Computed values

We ran HSE06 hybrid DFT on PdAsSe (space group Pbcn) and found that its computed smallest direct gap is 1.26 eV.
We ran r²SCANh on KBi(IO₃)₃(OH) (space group P1̄) and found that its computed smallest direct gap is 4.44 eV, its computed SOC-corrected band gap is 4.05 eV, its ρ is 5.30 g/cc and its formation energy with respect to competing phases is 10 meV atom⁻¹.
We ran HSE06 hybrid DFT on AgGa₂Si₂AsP₄ (space group C2) and found that its computed smallest direct gap is 1.98 eV and its computed SOC-corrected band gap is 1.71 eV.
When V2O5 (Pmmn) is measured, the smallest direct gap is 2.3 eV (powder, diffuse reflectance). When γ′-V₂O₅ (space group Pnma) is calculated with HSE06 hybrid DFT, the computed smallest direct gap is 3.31 eV.
When Ge₂O₃Se (space group C2) is calculated with HSE06 hybrid DFT, the computed smallest direct gap is 3.67 eV and the computed SOC-corrected band gap is 3.62 eV.
In experiments on ZnGaGeN3 (alloy, P63mc), the band gap is 3.03 eV (diffuse reflectance). When ZnGaGeN₃ (space group C222₁) is calculated with HSE06 hybrid DFT, the computed smallest direct gap is 2.89 eV and the computed SOC-corrected band gap is 2.89 eV.
When V₂SiTe₄ (space group P1̄) is calculated with HSE06 hybrid DFT, the computed smallest direct gap is 1.37 eV.
We ran HSE06 hybrid DFT on InAlO3 (space group P63/mmc) and found that its computed smallest direct gap is 4.39 eV.
When Rb3LaMo2O8 (space group P21) is calculated with r²SCAN+U, the computed smallest direct gap is 1.60 eV.
As measured, CuBS2 (I-42d) has an optical gap of 3.61 eV (at an unstated temperature, by diffuse reflectance, on a powder). We ran r²SCAN+rVV10 on CuBS₂ (space group I4̄2d) and found that its computed smallest direct gap is 1.91 eV.
We ran HSE06 hybrid DFT on TaOBr2 (space group C2/m) and found that its computed smallest direct gap is 2.08 eV.
When InGa₃Al₄I₁₆ (space group P2) is calculated with HSEsol, the computed smallest direct gap is 3.59 eV, the ρ is 4.34 g/cc and the formation energy with respect to competing phases is 2 meV atom⁻¹.